Calculated properties

- Pd4BiAs3 in Imm2: r²SCAN+rVV10 bulk modulus B 129 GPa
- βI-Li<sub>2</sub>CoSiO<sub>4</sub>: r²SCAN+U magnetic moment 0.00 Bohr magnetons per atom
- monoclinic Si4 Ti3 Zr2 in P2<sub>1</sub>/c: linear response in r²SCAN electron-phonon coupling strength 0.263
- monoclinic O9 V3 Y1(1 0 -1) surface in P2<sub>1</sub>/m: DFT-r2SCAN specific surface energy 0.51 J m⁻²
- HgGaSbTe in R3m, (11-20) surface: DFT-r2SCAN specific surface energy 0.29 J m⁻²
- orthorhombic Cs2 P2 S6 in Immm: perturbation theory (r²SCAN) high-frequency dielectric constant used as input to AMSET 3.6
- LiMgP in P-43m, (111) surface: DFT-r2SCAN specific surface energy 0.62 J m⁻²
- Ti3GeO8 in Cmmm: a fit to the RPA's screening (on r²SCAN's bands) inverse screening length 1.46 Å⁻¹
- tetragonal Nd1 Pd2 Sn2(2 0 1) surface in P4/nmm: DFT-r2SCAN vacuum work function 3.90 eV
- RuTaO4 in C2/m: DFT-r2SCAN volume 11.2 Å^3/atom
- tetragonal N5 Ta4(0 0 1) surface in I4/m: DFT-r2SCAN specific surface energy 1.53 J m⁻²
- hexagonal Ga3 Ho2 Si1 in P6/mmm: DFT-r2SCAN density 7.95 g/cc, decomposition energy ΔE<sub>d</sub> (compound minus competing phases) -10 meV per atom, electronic density of states at the Fermi level N(E<sub>F</sub>) 0.26 per eV per atom
- cubic O6 Sc1 Y3 in Ia-3, temperature: 300: DFT-HSE06 κ<sub>L</sub> along the highest-κ<sub>L</sub> direction (BTE, HSE06, 300 K) 8.35 W/(m·K), orientation-averaged phonon thermal conductivity at 300 K excluding phonon-isotope scattering (BTE with the HSE06 hybrid functional) 8.36 W/(m·K), 4-phonon scattering normalised by total scattering for heat-transporting modes at 300 K (phonon Boltzmann equation, HSE06 hybrid DFT) 1.9 %, phonon mean-free-path at a normalised accumulated thermal conductivity of 0.5 at 300 K (Peierls–Boltzmann equation, HSE06) 67.6 nm, lattice thermal conductivity along the a axis at 300 K from the Boltzmann transport equation with HSE06 8.35 W/(m·K), bb component of the lattice thermal conductivity tensor at 300 K (BTE with HSE06 force constants) 8.35 W/(m·K)
- Y3As2Te in P-3m1: Ziman's formula (on r²SCAN's electron-phonon coupling, with PBEsol's spin-orbit correction) phonon-limited TCR at 300 K (r2SCAN, including any SOC correction) 0.363 % per K
- pyrochlore Y2Ti2O7 in Fd-3m: DFT-r2SCAN formation energy from the elements -3.66 eV/atom; vs measured: formation enthalpy -3870 kJ/mol, or -3.65 eV/atom (powder, 298.15 K, oxide melt solution calorimetry)
- Zr3MnOs2 in P4/mmm: DFT-r2SCAN volume 17.9 Å^3/atom
- Cu2MgIn2S5 in C2221: r²SCAN+rVV10 calculated smallest direct gap 0.74 eV
- trigonal Mg1 Sb4 Te7 in P-3m1: Boltzmann equation in r²SCAN+rVV10 r2SCAN BTE coherent share of κ<sub>lat</sub> at 300 K 15.13 %, average relative linewidth ⟨Γ/ω⟩ at 300 K from the r2SCAN phonon Boltzmann equation 3.53 %, κ<sub>l</sub>,avg (300 K, phonon BTE, r2SCAN) 1.26 W/(m·K)
- cubic In3 Se4 in P-43m: r²SCAN+rVV10 minimum plasma frequency over polarization directions 3.09 eV, middle principal plasma frequency normalised by the highest 1, planar-surface α<sub>s</sub> 71 %, luminous transmittance in daylight (10 nm film) 90 %, LSPR quality factor −ε′/ε″ (λ = 633 nm) 0.00, R at 633 nm 12 %
- LiNbO3-type MgGeO<sub>3</sub>: r²SCANh volume 9.3 Å^3/atom; vs measured: MgGeO3 (C2/c): volume 10.88 Å³/atom (293 K, diffraction)
- ferberite (FeWO<sub>4</sub>): r²SCAN+U volume 11.3 Å^3/atom; vs measured: volume 11.13 Å³/atom (diffraction)
- hexagonal Cu1 Ge1 Lu3 Se7 in P6<sub>3</sub>, temperature: 300, mass of: Lu, mass: 88.9: Boltzmann equation in r²SCAN+rVV10, with Lu's mass set to 88.9 directionally averaged κ<sub>L</sub> at 300 K from the r2SCAN phonon BTE with one element's mass altered 1.11 W/(m·K), lattice thermal conductivity along the most conductive direction at 300 K (BTE, r2SCAN, atomic mass of one element changed) 1.17 W/(m·K), smallest principal component of the lattice thermal conductivity tensor at 300 K from the Boltzmann transport equation with r²SCAN and a modified mass for one element 1.09 W/(m·K), lattice thermal conductivity anisotropy κ<sub>max</sub>/κ<sub>min</sub> at 300 K with one element's mass changed (BTE, r2SCAN) 1.08, direction-averaged κ<sub>L</sub> at 300 K without isotope scattering (r2SCAN phonon BTE, modified atomic mass for one element) 1.13 W/(m·K), mean phonon Γ/ω at 300 K (r2SCAN BTE, atomic mass of one species altered) 2.50 %
- monoclinic Na2 P4 Sr3 in P2<sub>1</sub>/c: r²SCAN+rVV10 shear modulus G 28 GPa, elastic modulus 69 GPa
- grattarolaite (Fe3O3(PO4)) in R3m: DFT-r2SCAN bulk modulus B 155 GPa
- monoclinic Hf1 N1 Ti1 in C2/m: DFT-r2SCAN volume 14.1 Å^3/atom
- tetragonal Co2 Fe1 Mn1 in P4/mmm: DFT-r2SCAN formation energy from the elements -0.20 eV/atom
- cubic Dy<sub>2</sub>O<sub>3</sub>: PBE0 (remark: without LO-TO splitting) highest optical phonon frequency at Γ 597 1/cm; vs measured: highest zone-centre phonon 589 cm⁻¹ (powder, Raman)
- rhombohedral Al1 Cd1 Sb1 Te1 in R3m: strained cells' levels (r²SCAN, without spin-orbit coupling) CBM deformation potential E<sub>def</sub> 6.8 eV
- orthorhombic Hf3 Si1(0 1 0) surface in Cmcm: DFT-r2SCAN specific surface energy 1.90 J m⁻²
- ScNbSi in Pnma: DFT-r2SCAN volume 18.3 Å^3/atom
- trigonal C2 Nb2 Ti1 in P-3m1: DFT-r2SCAN calculated energy gap 0.00 eV
- BaPb in Cmcm: the bands' velocities (r²SCAN, with PBEsol's spin-orbit correction) ω<sub>p</sub> (r2SCAN + SOC correction, if any) 1.94 eV